DFT results

Formula  Space group  System  Theory  Remark  Result  observed
Ga2Al5P4As3  R3m  -  DFT (PBEsol)  -  formation energy per atom -0.47 eV per atom  -
CsSn2Br5  I4/mcm  +3% uniaxial strain along [110]  CHGNet 0.3.0 (machine-learned potential)  -  atomic volume 38.8 Å³ per atom  unstrained CsSn2Br5 (I4/mcm): volume 34.36 Å³/atom (diffraction)
RbCdSbCl6  P312  -  MACE-MPA-0 (machine-learned potential)  -  isotropic shear modulus μ (Hill approximation) 4.48 GPa; Hill Young's modulus E_H 11.90 GPa; elastic stiffness c11 26.25 GPa; elastic stiffness c12 14.89 GPa; elastic stiffness c13 7.93 GPa; elastic stiffness c33 9.43 GPa  -
CoPd3  R-3m  at 15 GPa  OFR2  -  electronic density of states near the Fermi level (within about 0.2 eV) 0.954 states/eV per atom; average Fermi velocity 3.895 10⁵ m/s; spin polarization near the Fermi level -41.66 %; largest atomic spin magnetic moment 2.004 μ_B  CoPd3 (phase not stated) at ambient pressure: ordered moment 1.92 μB (for Co, neutron diffraction)
RbTe  Pbam  -  DFT (PBEsol)  without LO-TO splitting  maximum zone-center phonon frequency (no LO-TO splitting) 157 cm^-1  -
YGaCO  P63mc  -  AM05  -  atomic volume 13.5 Å³ per atom  -
Na3Ba3As2Bi  P-62m  at 4.5 GPa  DD-r2SCANH  -  theoretical electronic band gap 1.49 eV  -
Ca4As2HBr  R3m  R3m order with 30% unlike pairs  PET-OMat-S (machine-learned potential)  -  highest Gamma-point phonon wavenumber of the calculated cell 614.9 cm^-1  -
Fe3GaN  Cmcm  -  MACE-MPA-0 (machine-learned potential)  -  bulk modulus B 148 GPa  -
stannite Cu2HgSiTe4  I-42m  at 1 GPa  MACE-MPA-0 (machine-learned potential)  -  atomic volume 28.5 Å³ per atom  -
MgBe3Po4  P-43m  -  revM11  -  theoretical lowest direct bandgap 5.832 eV  -
Mn3CoGa4  P4/mmm  -  r2SCAN meta-GGA  doubtful  volumetric mass density 7.749 g/cc; mean NN distance 2.601 Å; a 2.771 Å; c lattice constant 14.03 Å; average distance from the Ga site to the atoms in its nearest-neighbour shell 2.690 Å  -
Al2Ga3N3As2  C2  +3% biaxial strain in the (001) plane  PBEsol+D3  -  theoretical lowest direct bandgap 0.920 eV  -
V2RuIrRh8  C2/m  +1.2% shear strain between [100] and [010]  r2SCAN meta-GGA  -  mean NN distance 2.636 Å; minimum first-shell coordination distance d_min of V 2.633 Å; longest center-to-vertex distance in the V coordination polyhedron 2.695 Å  -
Cs2H2SSe  P-1  -  HSE06 hybrid DFT  -  theoretical electronic band gap 3.91 eV  -
NbPt2Se6  C2/m  -  r2SCAN+D3(BJ)  -  formation energy per atom -0.52 eV per atom  -